DFT results

LiNbO2 (space group P63/mmc), +1% biaxial strain in the (0001) plane, other dimensions held / GGA-PBE (remark: without LO-TO splitting) / highest zone-center phonon 672 cm-1
tetragonal ZrNbCN (space group P4mm, no. 99), uniaxially strained by +3% along [001] / GGA-PBE (remark: doubtful) / energy relative to the unstrained cell 15.54 meV/atom
hexagonal titanium aluminide (space group P-6m2, no. 187), biaxial ε∥ = -1%, (0001) plane / GGA-PBE / strain normal to the (0001) plane 0.617 %
tetragonal InPS4 (space group I-4, no. 82) / AM05 / volume 25.1 Å³/atom [experiment: volume 23.87 Å³/atom (diffraction)]
antimony trisulfide, atomically thin sheet / PET-OMat-S (machine-learned potential) / lowest optical phonon at the zone centre (negative if imaginary) 46.18 cm⁻¹
hexagonal Sn2SbBr (space group P-6m2, no. 187) / GGA-PBEsol / volume 30.8 Å³/atom
tetragonal Cs2RbMnF7 (space group P4/mbm, no. 127) / PBE+U / largest spin moment on one atom 2.970 μB
rhombohedral LiScS2 (space group R-3m, no. 166) / PET-OMat-S (machine-learned potential) / volume 18.0 Å³/atom
CuGe2Zn3O6 (space group P4mm) / DFT-LDA (remark: doubtful) / density of states within about 0.4 eV of the Fermi level 0.161 states/eV per atom
CoFePBr, sheet, on the lattice of MnFePBr / GGA-PBEsol / magnetic moment 0.87 μB/atom
trigonal Cd2ZnSTe2 (space group P3m1, no. 156) / PET-OMat-S (machine-learned potential) / volume 30.8 Å³/atom
cubic AlB3N4 (space group P-43m, no. 215) / SevenNet-0 (machine-learned potential) / volume 7.1 Å³/atom